First-principles data

## rock salt SnAs, P = 1 GPa
PBEsol results
atomic volume: 23 Å³ per atom

## ordered MgS<sub>0.25</sub>Se<sub>0.75</sub> in R3m
RPBE results
atomic volume: 27 Å³ per atom

## osbornite (TiN), under uniaxial strain of -1.5% in the [001] direction
PET-OMAD-S (machine-learned potential) results
atomic volume: 9 Å³ per atom
lab value: unstrained TiN (Fm-3m): volume = 9.51 Å³/atom (diffraction)

## CrCdGe in Pnma
PBE results
atomic volume: 18 Å³ per atom

## ordered K<sub>0.5</sub>Na<sub>0.5</sub>I in R-3m, biaxially strained by -3% in the (0001) plane
r2SCAN results
atomic volume: 37 Å³ per atom

## PbZnS2 in P-6m2, at 0.5 GPa
rev-vdW-DF2 results
atomic volume: 27 Å³ per atom

## ordered In<sub>0.5</sub>Al<sub>0.5</sub>As<sub>0.5</sub>Sb<sub>0.5</sub> in R3m
MACE-MPA-0 (machine-learned potential) results
atomic volume: 30 Å³ per atom

## Zn2BiBr in R3m
PBE+D3(BJ) results
atomic volume: 30 Å³ per atom

## B1 NaH
LDA results
atomic volume: 13 Å³ per atom
lab value: volume = 14.53 Å³/atom (diffraction)

## HfGeZrTiO<sub>8</sub> in I-4, biaxially strained by +0.8% in the (001) plane
PET-MAD-S 1.6+D3(BJ) (machine-learned potential) results
atomic volume: 11 Å³ per atom

## GeSi3O8 in P3
PBE results
atomic volume: 17 Å³ per atom

## Pb3Hg2Te5 in C2/m, +2.4% biaxial strain in the (100) plane
MACE-MPA-0 (machine-learned potential) results
atomic volume: 33 Å³ per atom

## Cs<sub>2</sub>SiF<sub>6</sub> in Fm-3m
SevenNet-0 (machine-learned potential) results
atomic volume: 21 Å³ per atom
lab value: volume = 19.52 Å³/atom (diffraction)

## MgGeO<sub>2</sub> in Cmc2<sub>1</sub>
MACE-MPA-0 (machine-learned potential) results
remark: doubtful: it relaxed to a cell whose proportions differ from the given one's by over 8%
atomic volume: 13 Å³ per atom

## FeSi-type CoSi, biaxially strained by +1.2% in the (001) plane
MACE-MPA-0 (machine-learned potential) results
atomic volume: 11 Å³ per atom

## B3SbAs2 in Imm2
PBEsol results
atomic volume: 15 Å³ per atom

## Cu<sub>3</sub>Mn in P4/mmm
PET-OMat-S (machine-learned potential) results
remark: not the ground state
atomic volume: 12 Å³ per atom

## NbN in P6<sub>3</sub>mc, P = 9 GPa
PBEsol results
atomic volume: 12 Å³ per atom
lab value: NbN (Fm-3m) at ambient pressure: volume = 10.52 Å³/atom (diffraction)

## Cu<sub>2</sub>AgCo in C2/m, biaxially strained by +3% in the (001) plane
MACE-MPA-0 (machine-learned potential) results
atomic volume: 14 Å³ per atom

## 3C-SiC in F-43m, under uniaxial strain of -1% in the [001] direction
GFN1-xTB (tight binding) results
atomic volume: 11 Å³ per atom
lab value: unstrained SiC (F-43m): volume = 10.35 Å³/atom (diffraction)

## GeSi<sub>2</sub> in Imm2, biaxially strained by +0.8% in the (001) plane
PBEsol results
atomic volume: 21 Å³ per atom

## Al<sub>2</sub>Pt in P4/mmm
MACE-MPA-0 (machine-learned potential) results
atomic volume: 18 Å³ per atom
lab value: Al2Pt (Fm-3m): volume = 17.20 Å³/atom (diffraction)

## ordered Mg<sub>0.6</sub>Zn<sub>0.4</sub>O in I4/mmm, P = 20 GPa
rigid-ion Morse (force field) results
atomic volume: 9 Å³ per atom

## alpha-ZnSO<sub>4</sub>, biaxially strained by -1% in the (100) plane
PET-MAD-S 1.6 (machine-learned potential) results
atomic volume: 11 Å³ per atom
lab value: unstrained ZnSO4 (Pnma): volume = 11.48 Å³/atom (diffraction)

## SnSi3C2Ge2 in Pmm2, +1.6% biaxial strain in the (001) plane
MACE-MPA-0 (machine-learned potential) results
remark: doubtful: it relaxed to a cell whose proportions differ from the given one's by over 8%
atomic volume: 17 Å³ per atom

## NiRuSi<sub>2</sub> in P4/mmm, P = 3 GPa
PET-OMat-S (machine-learned potential) results
atomic volume: 12 Å³ per atom

## RuCaO<sub>2</sub>Se in P4/mmm, P = 15 GPa
LDA results
atomic volume: 14 Å³ per atom

## HgF2 in Fm-3m
PW91 results
atomic volume: 15 Å³ per atom
lab value: volume = 14.17 Å³/atom (diffraction)

## RuCoB in Fmmm
PBE results
atomic volume: 10 Å³ per atom

## MnO in R-3m
PBEsol results
atomic volume: 10 Å³ per atom
lab value: MnO (Fm-3m): volume = 10.96 Å³/atom (diffraction)

## ordered ZnS<sub>0.6</sub>Se<sub>0.4</sub> in R3m, P = 3 GPa
PET-OMAD-S (machine-learned potential) results
atomic volume: 20 Å³ per atom

## ordered ZnS<sub>0.5</sub>Se<sub>0.5</sub> in Pmn2<sub>1</sub>, biaxially strained by +1.6% in the (010) plane
PBEsol results
atomic volume: 21 Å³ per atom